DFT results

Q: What does DFT-r2SCAN give for FeIr3Rh [Cm] (remark: not the ground state)?
A: The theoretical bandgap is 0.00 eV.

Q: What does DFT-r2SCAN give for monoclinic Al₄SiGe₃P₄ [Cm] (+2% biaxial strain in the (001) plane, other dimensions held)?
A: The theoretical bandgap is 0.77 eV.

In experiments on Al0.75Ga0.25N (alloy, wurtzite, P63mc), the band gap is 5.25 eV (film, 300 K, deep-UV photoluminescence).
Task: estimate the PBEsol+D3(BJ) result for cubic GaAl₃N₄ [P4̄3m].
Answer: theoretical bandgap 3.31 eV

Q: What does BEEF-vdW give for tetragonal BaZnGa₂Mg [I4̄m2]?
A: The theoretical bandgap is 0.00 eV.

Q: What does DFT-HSE06 give for tetragonal BaPdSiGe₂ [I4mm] (+2% biaxial strain in the (100) plane)?
A: The theoretical bandgap is 0.00 eV.

Measurements on AgAlSe2 (chalcopyrite, I-42d) find a band gap of 2.55 eV.
Q: What does DFT-HSE06 give for AgAlSe2 [P-4m2]?
A: The theoretical bandgap is 1.83 eV.

Q: What does DFT-PBEsol give for monoclinic SiSn [Cm] (at 6 GPa)?
A: The theoretical bandgap is 0.00 eV.

Q: What does SG4 give for tetragonal Zr₂Si₂TeSe [P4mm] (remark: doubtful: it relaxed to a cell whose proportions differ from the given one's by over 8%)?
A: The theoretical bandgap is 0.00 eV.

Task: estimate the DFT-HSE06 result for monoclinic Ti₂MoC [C2/m] (on the lattice of Ti2NbC).
Answer: theoretical bandgap 0.00 eV

Task: estimate the TASK result for InGaSTe [Pm] (+2% biaxial strain in the (001) plane).
Answer: theoretical bandgap 1.68 eV

Q: What does DFT-HSE06 give for In2GaN3 [P-3m1] (-1.5% uniaxial strain along [0001])?
A: The theoretical bandgap is 1.53 eV.

Task: estimate the DFT-r2SCAN result for tetragonal SrPdCuGe₂ [I4̄m2].
Answer: theoretical bandgap 0.00 eV

Q: What does DFT (LDA) give for trigonal Hg₂PdCu₃ [P3̄m1]?
A: The theoretical bandgap is 0.00 eV.

Task: estimate the rVV10 result for Mo3PtS7Te [P3m1].
Answer: theoretical bandgap 0.00 eV

Task: estimate the DFT-HSE06 result for monoclinic LaCN₂F [P2₁/m].
Answer: theoretical bandgap 4.22 eV

Task: estimate the DFT-r2SCAN result for Mg4LiAg2 [R-3m] (on the lattice of Mg4PdAg2).
Answer: theoretical bandgap 0.00 eV

Q: What does HSE06+D3 give for monoclinic RhClBr₂ [C2/m]?
A: The theoretical bandgap is 2.78 eV.

Q: What does TASK give for rhombohedral Cs₂K₂ZnP₂ [R3̄m] (-0.75% biaxial strain in the (11-20) plane)?
A: The theoretical bandgap is 3.07 eV.

Q: What does HSE06+D3(BJ) give for O1-nickel(IV) oxide?
A: The theoretical bandgap is 2.35 eV.

Task: estimate the DFT-HSE06 result for monoclinic ScSbO₄ [P2/c].
Answer: theoretical bandgap 4.76 eV

Task: estimate the DFT-PBEsol result for hexagonal Li₂Sr₂PSb [P6̄m2].
Answer: theoretical bandgap 0.93 eV

Q: What does DFT-HSE06 give for Cs2LiAgThO4 [Cm] (on the lattice of Rb2LiAgThO4)?
A: The theoretical bandgap is 3.94 eV.

Task: estimate the r2SCAN+rVV10 result for trigonal SrCu₂F₆ [P3̄1m] (on the lattice of SrNi2F6).
Answer: theoretical bandgap 0.00 eV

Q: What does PBEsol0 give for rhombohedral HfSeH₂ [R3m] (on the lattice of HfSH2)?
A: The theoretical bandgap is 1.57 eV.

Task: estimate the DFT-PBEsol result for Cs2AgAs [Cmcm] (+4.5% biaxial strain in the (001) plane, other dimensions held).
Answer: theoretical bandgap 0.95 eV

Q: What does DFT-HSE06 give for K2SnH6 [P-3m1]?
A: The theoretical bandgap is 1.88 eV.

Task: estimate the GW (G0W0 from r2SCAN) result for tetragonal Ba₃NiO₄ [I4/mmm].
Answer: theoretical bandgap 2.49 eV

Q: What does TASK give for trigonal InGa₂PSb₂ [P3m1]?
A: The theoretical bandgap is 0.00 eV.

Q: What does DFT-PBEsol give for Fe5Al4Si [P4/mmm] (+1.5% biaxial strain in the (110) plane)?
A: The theoretical bandgap is 0.00 eV.

Q: What does ωB97X give for trigonal ZrPd₂O₆ [P3̄1m] (+1% uniaxial strain along [1-100], other dimensions held) (remark: doubtful: the k-points may have missed a band edge, or a crossing of bands)?
A: The theoretical bandgap is 7.66 eV.

Task: estimate the DFT-HSE06 result for tetragonal NiPt₅Co₂ [I4/mmm].
Answer: theoretical bandgap 0.00 eV

As measured, Mg3Sb2 (P-3m1) has a band gap of 0.82 eV (0 K).
Task: estimate the PBE0 result for trigonal trimagnesium diantimonide [P3̄m1].
Answer: theoretical bandgap 1.18 eV